| Compound | Symmetry | Case | Theory | Remark | Result | expt. |
|---|---|---|---|---|---|---|
| hexagonal indium(III) nitride | - | - | PBE | - | lattice constant a 3.583 Å; lattice constant c 5.791 Å; density 6.646 g/cm³; mean distance to the nearest neighbour 2.184 Å; shortest distance from In to its first shell of neighbours 2.184 Å; longest distance from In to its first shell of neighbours 2.193 Å | a = 3.545 Å (300 K), density = 6.88 g/cm³ (hexagonal, 298 K) |
| trigonal PtMo2TiS8 | P3m1 | +1% (0001) biaxial strain | PBE+D3(BJ) | - | lattice constant a 3.260 Å; lattice constant c 23.41 Å; density 5.328 g/cm³; mean distance to the nearest neighbour 2.413 Å; shortest distance from Pt to its first shell of neighbours 2.350 Å; longest distance from Pt to its first shell of neighbours 2.488 Å | - |
| tetragonal SnPb4Se5 | I4/mmm | +0.8% (001) biaxial strain | PBEsol | - | lattice constant a 4.327 Å; lattice constant c 30.32 Å; density 7.852 g/cm³; mean distance to the nearest neighbour 3.014 Å; shortest distance from Se to its first shell of neighbours 2.972 Å; longest distance from Se to its first shell of neighbours 3.077 Å | - |
| orthorhombic KC | Immm | - | PBEsol | doubtful | lattice constant a 4.674 Å | - |
| hexagonal gadolinium(III) oxide | P-3m1 | +0.5% (0001) biaxial strain | PBEsol | - | lattice constant a 3.724 Å; lattice constant c 5.800 Å; density 8.641 g/cm³; mean distance to the nearest neighbour 2.306 Å; shortest distance from Gd to its first shell of neighbours 2.236 Å; longest distance from Gd to its first shell of neighbours 2.585 Å | unstrained Gd2O3 (cubic D5_3, Ia-3): density = 7.407 g/cm³ |
| tetragonal ordered CaTe0.5Se0.5 | P4/nmm | - | PBEsol | - | lattice constant a 4.321 Å; lattice constant c 24.31 Å; density 4.194 g/cm³; mean distance to the nearest neighbour 2.963 Å | - |
| Ba2ZrNbO6 | P4/mmm | - | PBEsol | - | lattice constant a 4.125 Å; lattice constant c 8.266 Å; density 6.550 g/cm³; mean distance to the nearest neighbour 2.218 Å; shortest distance from Zr to its first shell of neighbours 2.062 Å; longest distance from Zr to its first shell of neighbours 2.116 Å | - |
| orthorhombic Cu2SrO3 | Cmmm | at p = 1.5 GPa | r²SCAN | - | lattice constant a 3.915 Å; lattice constant b 11.46 Å; lattice constant c 3.471 Å; density 5.603 g/cm³; mean distance to the nearest neighbour 2.008 Å; shortest distance from Sr to its first shell of neighbours 2.613 Å | Cu2SrO3 (Cmmm): a = 3.93 Å (290 K, powder X-ray diffraction, on the paper's own axes) |
| orthorhombic CdLiPO4 | Pnma | - | PBEsol | - | lattice constant a 10.76 Å; lattice constant b 6.288 Å; lattice constant c 4.791 Å; density 4.390 g/cm³; mean distance to the nearest neighbour 1.726 Å; shortest distance from O to its first shell of neighbours 1.533 Å | - |
| tetragonal ZnSn2CuO4 | P4mm | - | r2SCAN+rVV10 | - | lattice constant a 3.804 Å; lattice constant c 7.797 Å; density 6.332 g/cm³; mean distance to the nearest neighbour 2.030 Å; shortest distance from O to its first shell of neighbours 1.931 Å; longest distance from O to its first shell of neighbours 2.186 Å | - |
| Sn2GeMgO4 | - | two-dimensional crystal, +1.6% uniaxial strain along the shortest lattice vector | PBEsol | - | lattice constant a 4.069 Å; lattice constant b 6.961 Å; mean distance to the nearest neighbour 2.020 Å; height between the outermost atoms 2.330 Å; shortest distance from Ge to its first shell of neighbours 1.994 Å; longest distance from Ge to its first shell of neighbours 2.165 Å | - |
| monoclinic NbTaV2O8 | C2/m | +1.5% (100) biaxial strain | LDA | - | lattice constant a 9.100 Å; lattice constant b 5.964 Å; lattice constant c 4.713 Å; density 6.541 g/cm³; mean distance to the nearest neighbour 1.965 Å; shortest distance from O to its first shell of neighbours 1.960 Å | - |
| monoclinic AlInO3 | Cc | ε_[010] = +3%, uniaxial | PBE | - | lattice constant a 9.760 Å; lattice constant b 6.319 Å; lattice constant c 5.424 Å; density 4.037 g/cm³; mean distance to the nearest neighbour 1.840 Å; shortest distance from In to its first shell of neighbours 2.090 Å | - |
| tetragonal Al5Rh4Co | P4/m | at p = 5 GPa | PBEsol | - | lattice constant a 6.529 Å; lattice constant c 2.930 Å; density 8.050 g/cm³; mean distance to the nearest neighbour 2.503 Å; shortest distance from Co to its first shell of neighbours 2.473 Å; longest distance from Co to its first shell of neighbours 2.473 Å | - |
| FeCoPdNi | Pmmm | - | PBEsol | - | lattice constant a 3.561 Å; lattice constant b 3.580 Å; lattice constant c 3.691 Å; density 9.876 g/cm³; mean distance to the nearest neighbour 2.525 Å; shortest distance from Ni to its first shell of neighbours 2.525 Å | - |
| tetragonal Ni5PtFe2 | P4/mmm | ε_[001] = +0.5%, uniaxial | PBEsol | - | lattice constant a 3.567 Å; lattice constant c 7.106 Å; density 11.03 g/cm³; mean distance to the nearest neighbour 2.479 Å; shortest distance from Ni to its first shell of neighbours 2.465 Å; longest distance from Ni to its first shell of neighbours 2.571 Å | - |
| orthorhombic TaCu3As2I2 | Cmm2 | - | PBEsol | - | lattice constant a 8.085 Å; lattice constant b 8.180 Å; lattice constant c 5.827 Å; density 6.680 g/cm³; mean distance to the nearest neighbour 2.453 Å; shortest distance from As to its first shell of neighbours 2.377 Å | - |
| cubic NiTaSi | F-43m | - | PBEsol | - | lattice constant a 5.611 Å; density 10.06 g/cm³; mean distance to the nearest neighbour 2.430 Å | - |
| n = 2 Ruddlesden–Popper Ti2Sr3O7 | - | -2% (001) biaxial strain | PBE | - | lattice constant a 3.856 Å; lattice constant c 20.77 Å; density 5.061 g/cm³; mean distance to the nearest neighbour 2.112 Å; shortest distance from O to its first shell of neighbours 1.928 Å; longest distance from O to its first shell of neighbours 2.027 Å | unstrained Ti2Sr3O7 (Ruddlesden-Popper, I4/mmm): a = 3.9, c = 20.4 Å |
| hexagonal MoAsF | P-6m2 | - | PBE+D3(BJ) | - | lattice constant a 2.870 Å; lattice constant c 12.96 Å; density 6.820 g/cm³; mean distance to the nearest neighbour 2.450 Å | - |
| trigonal Zn2Hg2S3Se | P3m1 | - | PBEsol | - | lattice constant a 3.984 Å; lattice constant c 13.37 Å; density 6.388 g/cm³; mean distance to the nearest neighbour 2.408 Å | - |
| trigonal ordered Ga0.25Al0.75N | P3m1 | ε_[0001] = -0.8%, uniaxial | LDA | - | lattice constant a 3.115 Å; lattice constant c 9.932 Å; density 4.113 g/cm³; mean distance to the nearest neighbour 1.886 Å; shortest distance from Al to its first shell of neighbours 1.882 Å; longest distance from Al to its first shell of neighbours 1.887 Å | - |
| orthorhombic Ni6MnV | Pmm2 | - | PBEsol | - | lattice constant a 4.013 Å; lattice constant b 4.960 Å; lattice constant c 4.312 Å; density 8.861 g/cm³; mean distance to the nearest neighbour 2.460 Å; shortest distance from Ni to its first shell of neighbours 2.457 Å | - |
| trigonal TiSi7C8 | P3m1 | - | LDA | - | lattice constant a 3.083 Å; lattice constant c 20.37 Å; density 3.372 g/cm³; mean distance to the nearest neighbour 1.886 Å; shortest distance from Ti to its first shell of neighbours 1.963 Å; longest distance from Ti to its first shell of neighbours 2.043 Å | - |
| tetragonal AlGa2Sb3 | I-4m2 | -2% (001) biaxial strain | PBEsol | - | lattice constant a 4.256 Å; lattice constant c 18.68 Å; density 5.219 g/cm³; mean distance to the nearest neighbour 2.634 Å; shortest distance from Ga to its first shell of neighbours 2.629 Å; longest distance from Ga to its first shell of neighbours 2.633 Å | - |
| monoclinic Al2In2S3Se | Pm | - | PBEsol | - | lattice constant a 4.538 Å; lattice constant b 3.799 Å; lattice constant c 10.29 Å; density 4.296 g/cm³; mean distance to the nearest neighbour 2.439 Å; β of the conventional cell 90.48 ° | - |
| NbSe2 (niobium diselenide) | - | two-dimensional crystal | PBEsol | - | lattice constant a 3.418 Å; mean distance to the nearest neighbour 2.586 Å; height between the outermost atoms 3.342 Å | - |
| tetragonal ordered Hf0.5Zr0.5O2 | P4/mmm | at p = 4 GPa | PBE | - | lattice constant a 3.584 Å; lattice constant c 5.069 Å; density 8.512 g/cm³; mean distance to the nearest neighbour 2.191 Å; shortest distance from Zr to its first shell of neighbours 2.201 Å; longest distance from Zr to its first shell of neighbours 2.201 Å | - |
| ordered MoSe1.5Te0.5 | - | two-dimensional crystal | PBE | - | lattice constant a 3.378 Å; lattice constant b 5.839 Å; mean distance to the nearest neighbour 2.574 Å; height between the outermost atoms 3.553 Å | - |
| Cs6Cr2O5 | Cm | -0.5% uniaxial strain along [100] | PBE | - | lattice constant a 7.662 Å; lattice constant b 12.29 Å; lattice constant c 7.594 Å; density 4.633 g/cm³; mean distance to the nearest neighbour 2.393 Å; shortest distance from Cr to its first shell of neighbours 1.786 Å | - |
| trigonal Al2SrSi2 | P-3m1 | - | PBEsol | - | lattice constant a 4.179 Å; lattice constant c 7.343 Å; density 2.956 g/cm³; mean distance to the nearest neighbour 2.646 Å | a = 4.19, c = 7.429 Å (trigonal CaAl2Si2-type, powder XRD) |
| trigonal ZrWS3Se | P3m1 | - | r2SCAN+D3(BJ) | - | lattice constant a 3.392 Å; lattice constant c 12.45 Å; density 6.025 g/cm³; mean distance to the nearest neighbour 2.509 Å; shortest distance from Se to its first shell of neighbours 2.560 Å; longest distance from Se to its first shell of neighbours 2.560 Å | - |